Computed values

MoVTe4 [P-6m2] / rev-vdW-DF2 / cell length a: 3.559 Å / lattice constant c: 13.78 Å / theoretical density: 7.223 g cm⁻³ / average nearest-neighbor distance ⟨dNN⟩: 2.716 Å
ordered Cd0.5Zn0.5Se0.5Te0.5 [R3m] / LDA / cell length a: 4.218 Å / lattice constant c: 21.05 Å / theoretical density: 5.905 g cm⁻³ / average nearest-neighbor distance ⟨dNN⟩: 2.554 Å / shortest Zn–neighbor distance in the first coordination shell: 2.522 Å / longest Zn bond length in the first coordination shell: 2.588 Å
ordered Ta0.5Nb0.5As0.25P0.75 [Pmm2], under uniaxial strain of -1.2% in the [100] direction / r2SCAN / cell length a: 3.310 Å / b: 3.381 Å / lattice constant c: 11.56 Å / theoretical density: 9.189 g cm⁻³ / average nearest-neighbor distance ⟨dNN⟩: 2.538 Å / shortest Ta–neighbor distance in the first coordination shell: 2.526 Å
Si2GeO6 [C222], ε_biax = -0.8% in the (001) plane / PBE / cell length a: 5.126 Å / b: 9.030 Å / lattice constant c: 5.756 Å / theoretical density: 2.803 g cm⁻³ / average nearest-neighbor distance ⟨dNN⟩: 1.636 Å / shortest Ge–neighbor distance in the first coordination shell: 1.742 Å
CuGaSe2 [Pmn21], -1% biaxial strain in the (100) plane / LDA / cell length a: 3.977 Å / b: 7.720 Å / lattice constant c: 5.454 Å / theoretical density: 5.775 g cm⁻³ / average nearest-neighbor distance ⟨dNN⟩: 2.342 Å / shortest Ga–neighbor distance in the first coordination shell: 2.330 Å [experiment: unstrained CuGaSe2 (chalcopyrite, I-42d): density = 5.56 g/cm³]
Pb2ZrSnO6 [I4/m] / PBEsol / cell length a: 5.748 Å / lattice constant c: 8.293 Å / theoretical density: 8.730 g cm⁻³ / average nearest-neighbor distance ⟨dNN⟩: 2.179 Å / shortest O–neighbor distance in the first coordination shell: 2.064 Å / longest O bond length in the first coordination shell: 2.084 Å
Ba2CrMnO6 [P-3m1], ε_biax = +1% in the (0001) plane / PBE / cell length a: 5.854 Å / lattice constant c: 4.755 Å / theoretical density: 5.620 g cm⁻³ / average nearest-neighbor distance ⟨dNN⟩: 2.127 Å / shortest Ba–neighbor distance in the first coordination shell: 2.932 Å / longest Ba bond length in the first coordination shell: 3.048 Å
CrNi3 [R-3m], ε_biax = -3.6% in the (0001) plane / PBE / cell length a: 2.400 Å / lattice constant c: 25.15 Å / theoretical density: 9.056 g cm⁻³ / average nearest-neighbor distance ⟨dNN⟩: 2.400 Å / shortest Ni–neighbor distance in the first coordination shell: 2.400 Å / longest Ni bond length in the first coordination shell: 2.519 Å
ordered LiTa0.5Nb0.5O3 [Amm2], ε_biax = +1.5% in the (100) plane / PBEsol / cell length a: 5.587 Å / b: 6.661 Å / lattice constant c: 7.652 Å / theoretical density: 4.475 g cm⁻³ / average nearest-neighbor distance ⟨dNN⟩: 1.902 Å / shortest Nb–neighbor distance in the first coordination shell: 1.782 Å
GdCuAl3 [I4mm] / PBEsol / cell length a: 4.131 Å / lattice constant c: 10.56 Å / theoretical density: 5.561 g cm⁻³ / average nearest-neighbor distance ⟨dNN⟩: 2.514 Å [experiment: a = 4.141, c = 10.623 Å (single crystal, single-crystal X-ray diffraction)]
CaCoSi2O6 [C2/c], no spin / r2SCAN / cell length a: 9.731 Å / b: 8.871 Å / lattice constant c: 5.217 Å / theoretical density: 3.869 g cm⁻³ / average nearest-neighbor distance ⟨dNN⟩: 1.726 Å [experiment: CaCoSi2O6 (C2/c): a = 9.806, b = 8.952, c = 5.245 Å (powder X-ray diffraction, on the paper's own axes)]
GaAl2PAs2 [P3m1], ε_biax = +1% in the (0001) plane / PBEsol / cell length a: 4.001 Å / lattice constant c: 9.657 Å / theoretical density: 3.777 g cm⁻³ / average nearest-neighbor distance ⟨dNN⟩: 2.418 Å / shortest P–neighbor distance in the first coordination shell: 2.366 Å / longest P bond length in the first coordination shell: 2.419 Å
PdNiSi2 [P2_1], ε_biax = +1% in the (010) plane / PBE / cell length a: 4.577 Å / b: 4.837 Å / lattice constant c: 4.748 Å / theoretical density: 6.997 g cm⁻³ / average nearest-neighbor distance ⟨dNN⟩: 2.425 Å / shortest Pd–neighbor distance in the first coordination shell: 2.443 Å
monoclinic tungsten(VI) oxide [P2_1/c], ε_biax = +2.4% in the (100) plane / PBEsol (remark: doubtful) / cell length a: 7.509 Å / b: 7.678 Å / out-of-plane strain ε⊥ for the (100) orientation: -1.438 % [experiment: WO3 (monoclinic, P21/c): a = 7.297, b = 7.528, c = 7.68 Å (powder, P21/n setting, XRD Rietveld refinement, on the paper's own axes)]
ZrHfSiO6 [P2], at 0.5 GPa / PBEsol / cell length a: 5.699 Å / b: 6.382 Å / lattice constant c: 5.721 Å / theoretical density: 3.523 g cm⁻³ / average nearest-neighbor distance ⟨dNN⟩: 1.766 Å / shortest O–neighbor distance in the first coordination shell: 1.627 Å
Ti2NbCo8Cu [Pmm2], ε_biax = -1% in the (001) plane / r2SCAN / cell length a: 4.581 Å / b: 4.586 Å / lattice constant c: 6.634 Å / theoretical density: 8.624 g cm⁻³ / average nearest-neighbor distance ⟨dNN⟩: 2.404 Å / shortest Co–neighbor distance in the first coordination shell: 2.261 Å
PbSiS4 [I-4], under 6 GPa pressure / PBEsol / cell length a: 5.079 Å / lattice constant c: 9.679 Å / theoretical density: 4.836 g cm⁻³ / average nearest-neighbor distance ⟨dNN⟩: 2.175 Å / shortest Pb–neighbor distance in the first coordination shell: 2.499 Å / longest Pb bond length in the first coordination shell: 2.499 Å
t-hafnia, ε_biax = +3% in the (110) plane / PBE / cell length a: 3.621 Å / lattice constant c: 5.389 Å / theoretical density: 9.900 g cm⁻³ / average nearest-neighbor distance ⟨dNN⟩: 2.061 Å / shortest O–neighbor distance in the first coordination shell: 2.061 Å / longest O bond length in the first coordination shell: 2.061 Å [experiment: unstrained HfO2 (phase not stated): density = 10 g/cm³]
VSn3S8 [P2/m], under uniaxial strain of +1.5% in the [100] direction / PBE+D3(BJ) / cell length a: 6.397 Å / b: 3.559 Å / lattice constant c: 11.15 Å / theoretical density: 4.341 g cm⁻³ / average nearest-neighbor distance ⟨dNN⟩: 2.493 Å / shortest S–neighbor distance in the first coordination shell: 2.374 Å
ordered GaAs0.4Sb0.6 [R3m], under uniaxial strain of -3% in the [0001] direction / PBE / cell length a: 4.299 Å / lattice constant c: 50.63 Å / theoretical density: 5.310 g cm⁻³ / average nearest-neighbor distance ⟨dNN⟩: 2.558 Å / shortest As–neighbor distance in the first coordination shell: 2.453 Å / longest As bond length in the first coordination shell: 2.575 Å
fcc aluminum, under 4.5 GPa pressure / r2SCAN / cell length a: 3.932 Å / theoretical density: 2.949 g cm⁻³ / average nearest-neighbor distance ⟨dNN⟩: 2.780 Å / shortest Al–neighbor distance in the first coordination shell: 2.780 Å / longest Al bond length in the first coordination shell: 2.780 Å / dilatation ΔV/V: -4.269 % [experiment: Al (Fm-3m) at ambient pressure: density = 2.7 g/cm³ (cast); Al (fcc, Fm-3m) at ambient pressure: a = 4.049 Å (293 K, 99.996% purity)]
rocksalt sodium iodide, under 1.5 GPa pressure / r2SCAN / cell length a: 6.292 Å / theoretical density: 3.997 g cm⁻³ / average nearest-neighbor distance ⟨dNN⟩: 3.146 Å / shortest I–neighbor distance in the first coordination shell: 3.146 Å / longest I bond length in the first coordination shell: 3.146 Å / dilatation ΔV/V: -6.999 % [experiment: NaI (Fm-3m) at ambient pressure: a = 6.47 Å, density = 3.67 g/cm³]
PdNi3Si4 [Pm], +0.5% uniaxial strain along [100] / PBE / cell length a: 5.338 Å / b: 3.357 Å / lattice constant c: 5.797 Å / theoretical density: 6.311 g cm⁻³ / average nearest-neighbor distance ⟨dNN⟩: 2.323 Å / shortest Ni–neighbor distance in the first coordination shell: 2.261 Å
OsSe2 [Pa-3] / PBEsol / cell length a: 5.943 Å / theoretical density: 11.02 g cm⁻³ / average nearest-neighbor distance ⟨dNN⟩: 2.469 Å / shortest Os–neighbor distance in the first coordination shell: 2.469 Å / longest Os bond length in the first coordination shell: 2.469 Å [experiment: a = 5.94 Å (C2 (pyrite type), diffraction)]
TaMoS4 [P-6m2] / PBE+D3(BJ) / cell length a: 3.227 Å / lattice constant c: 12.00 Å / theoretical density: 6.218 g cm⁻³ / average nearest-neighbor distance ⟨dNN⟩: 2.433 Å
HfWRu2 [Pmmm] / PBEsol / cell length a: 3.014 Å / b: 3.360 Å / lattice constant c: 6.143 Å / theoretical density: 15.07 g cm⁻³ / average nearest-neighbor distance ⟨dNN⟩: 2.715 Å
Zr4AgCu [C2/m], ε_biax = +2.25% in the (010) plane / r2SCAN / cell length a: 12.22 Å / b: 3.186 Å / lattice constant c: 6.675 Å / theoretical density: 7.117 g cm⁻³ / average nearest-neighbor distance ⟨dNN⟩: 2.941 Å / shortest Cu–neighbor distance in the first coordination shell: 2.917 Å
ordered Sn0.25Si0.25Ge0.5 [P2] / LDA / cell length a: 2.896 Å / b: 7.345 Å / lattice constant c: 3.904 Å / theoretical density: 6.281 g cm⁻³ / average nearest-neighbor distance ⟨dNN⟩: 2.609 Å / β (conventional cell): 111.6 °
MnCu5 [P2/m], +0.75% uniaxial strain along [001] / PBE / cell length a: 4.472 Å / b: 2.599 Å / lattice constant c: 6.395 Å / theoretical density: 8.326 g cm⁻³ / average nearest-neighbor distance ⟨dNN⟩: 2.578 Å / shortest Cu–neighbor distance in the first coordination shell: 2.567 Å
stage-2 lithiated graphite (LiC12), under uniaxial strain of +1.2% in the [1-100] direction / PBE+D3(BJ) / cell length a: 4.326 Å / lattice constant c: 6.996 Å / theoretical density: 2.228 g cm⁻³ / average nearest-neighbor distance ⟨dNN⟩: 1.500 Å / shortest Li–neighbor distance in the first coordination shell: 2.338 Å / longest Li bond length in the first coordination shell: 2.348 Å [experiment: unstrained LiC12 (P6/mmm): a = 4.288, c = 7.066 Å]
LiInO2 [P-6m2], at 4 GPa, started as P3m1 / PBE / cell length a: 3.682 Å / lattice constant c: 4.198 Å / theoretical density: 5.181 g cm⁻³ / average nearest-neighbor distance ⟨dNN⟩: 2.099 Å / minimum distance from In to any other atom: 2.099 Å
Ta2WS6 [Cm] / PBE+D3(BJ) / cell length a: 5.640 Å / b: 9.770 Å / lattice constant c: 6.219 Å / theoretical density: 7.506 g cm⁻³ / average nearest-neighbor distance ⟨dNN⟩: 2.427 Å / β (conventional cell): 107.6 °